Computed values

We ran r2SCAN+rVV10 on Sr substituting for Ba (6-fold site) in Ba3MoO6 in C2/m (1 in 12) and found that its ΔE_sub is -0.77 eV.

When MgCu2SbS4 in I-42m is calculated with DFT-r2SCAN, the a is 5.576 Å and the lattice constant c is 10.96 Å.

We ran SevenNet-l3i5 (machine-learned potential) on Zr4Si5Ge3 in Cm and found that its bulk modulus B is 115 GPa.

When the neutral N_Ga defect in strontium copper gallium nitride SrCuGaN in P4/nmm (cell size N_atoms = 32) is calculated with DFT-r2SCAN, the average outward breathing displacement of the defect's nearest neighbours is 0.181 Å and the max. displacement of host atoms is 0.181 Å.

When ordered Zn0.25Cd0.75Te in P1 is calculated with DFT-PBEsol, the D_calc is 4.931 g/cm3, the nearest-neighbor distance averaged over all atoms is 2.695 Å, the a is 8.571 Å, the unit-cell parameter b is 8.587 Å, the lattice constant c is 8.977 Å and the average distance from Zn to its 4 nearest neighbors is 2.666 Å.

We ran optB86b-vdW on W substituting for Sn in Cu3Sn in P63/mmc (25% W) and found that its density of states within about 0.4 eV of the Fermi energy is 0.454 states/eV per atom.

When the Al2Ge2O7(001) surface in C2/c (4.6 Å thick film) is calculated with DFT-PBEsol, the specific surface energy is 1.45 J/m^2.

We ran SevenNet-l3i5 (machine-learned potential) on the intermetallic TiTaMnIr(110) surface in F-43m (8.7 Å thick film) and found that its specific surface energy is 1.65 J/m^2.

When the B1 chromium mononitride(001) surface (6.1 Å thick film) is calculated with TM (remark: not the ground state), the magnetization M is 1.32 Bohr magnetons per atom.

We ran DFT-HSE06 on the intermetallic MgMo4Ir5(101) surface in P4/mmm (11.0 Å thick film) and found that its computed bandgap energy is 0.00 eV.

We ran TPSS on the neutral V_S defect in 2H-chromium disulfide (cell size N_atoms = 24) (remark: doubtful) and found that its net magnetic moment of the simulation cell (spin only) is 4 Bohr magnetons and its highest spin magnetic moment among all atomic sites is 1.570 Bohr magnetons.

When the neutral Cd_Zn defect in CdZn3S3Te in R3m (vs. pure elements, 32 atoms/cell) is calculated with r2SCAN+SOC (remark: doubtful: it includes the strain energy of another functional's geometry), the formation enthalpy is 0.19 eV.

We ran DFT-PBEsol on Sc8Rh4Co2NiPd in P2/m and found that its formation enthalpy is -0.74 eV atom⁻¹.

When Sr substituting for Ra in RaHfO3 in Pm-3m (1 in 8) is calculated with PET-MAD-S 1.6 (machine-learned potential), the ΔE_sub is -0.39 eV.

We ran AM05 on the Ti_V defect (site 1 of 2) in intermetallic V4MoRh5 in P4/mmm (doped with 12.5% titanium) and found that its density of states within about 0.4 eV of the Fermi energy is 1.061 states/eV per atom.

We ran DFT-r2SCAN on the titanium manganese cobalt arsenide TiMn2Co6As6 in R-3 and found that its density of states within about 0.4 eV of the Fermi energy is 0.671 states/eV per atom, its near-E_F spin polarization is -12.87 %, its highest spin magnetic moment among all atomic sites is 3.959 Bohr magnetons and its mixing energy relative to TiCo2As2 and MnCo2As2 in the P-3m1 structure is 0.903 meV atom⁻¹.

When the (110) surface of B2 TiRu in Pm-3m (12.9 Å film) is calculated with DFT-r2SCAN, the density of states within about 0.2 eV of the Fermi energy is 0.569 states/eV per atom.

We ran DFT-HSE06 on the (11-20) surface of Ba2Pt in R-3m (9.0 Å film) (remark: doubtful: it includes the strain energy of another functional's geometry) and found that its specific surface energy is 0.48 J/m^2.

When Hg substituting for Al (next to 8 Al and 4 W) in W2RuAl5 in P4/mmm (1 in 20) is calculated with DFT-r2SCAN, the density of states within about 0.4 eV of the Fermi energy is 0.546 states/eV per atom.

When Bi5AsSb2Se4Te8 in Pm is calculated with MACE-MPA-0 (machine-learned potential) (remark: doubtful: it includes the strain energy of another functional's geometry), the formation enthalpy is -0.22 eV atom⁻¹.

When the neutral I_S defect (site 1 of 2) in ZrS2I2 in C2/m (vs. pure elements, 30 atoms/cell) is calculated with MACE-MPA-0+D3(BJ) (machine-learned potential), the formation enthalpy is 0.40 eV.

When the (001) surface of KTlCl4 in I41/a (7.5 Å film) is calculated with DFT-HSE06, the ionization energy is 8.65 eV.

When the platinum cobalt nickel silicide PtCoNi2Si2 in P4mm is calculated with DFT-PBEsol, the cell volume per atom is 11.8 Å³/atom.

We ran DFT-r2SCAN on the intermetallic FePt4Pd4(100) surface in I4/mmm (8.2 Å thick film) and found that its electron work function is 4.88 eV.

We ran DFT-HSE06 on the titanium niobium germanide Ti2NbGe2 in P4/mbm and found that its density of states within about 0.4 eV of the Fermi energy is 0.386 states/eV per atom.

When a free-standing 2D crystal of ordered InSe0.75S0.25 in Pm (thickness 1 layer) is calculated with rVV10 (remark: doubtful), the electron affinity χ is 4.75 eV.

When intermetallic LaCuAu2 in Cmcm is calculated with DFT-PBEsol, the bulk modulus B is 90 GPa.

When the neutral O_i defect in intermetallic NiGaSn in F-43m (cell size N_atoms = 24) is calculated with DFT-PBEsol, the density of states within about 0.4 eV of the Fermi energy is 0.414 states/eV per atom.

We ran DFT-PBEsol on Co substituting for Cu (next to 3 Au, 5 In and 6 Ni) in Ni5AuCu2In4 in P3m1 (1 in 6) and found that its ΔE_sub is 0.56 eV.

We ran GAM on InGaAl4SbAs5 in Cm and found that its mixing energy relative to InGaAl4Sb6 and InGaAl4As6 in the Cm structure is 22.75 meV atom⁻¹.

When inverse Heusler Fe2CoSi in F-43m is calculated with DFT-PBEsol, the a is 5.533 Å, the D_calc is 7.794 g/cm3, the nearest-neighbor distance averaged over all atoms is 2.396 Å and the average distance from Fe to its 8 nearest neighbors is 2.396 Å. In experiments on it, a = 5.64 Å (polycrystal, 295 K, powder X-ray diffraction).

When the Se_Te defect (6-fold site) in a sheet of ordered As2S1.5Te1.5 (1 in every 6 substituted) is calculated with r2SCAN+D3(BJ) (remark: doubtful), the ionization energy is 6.05 eV.